Simulation summary

When Rb4BaAs2 [Pnma] is calculated with r2SCAN+rVV10, the atomic volume is 39.6 Å3/atom.
We ran a Pourbaix diagram (r2SCAN+rVV10, with tabulated energies of ions and oxides) on Sb2Te3 [C2/m] and found that its maximum aqueous decomposition free energy ΔG<sub>pbx</sub> between −0.7 and 0.7 V at pH 13 is 1.67 eV/atom.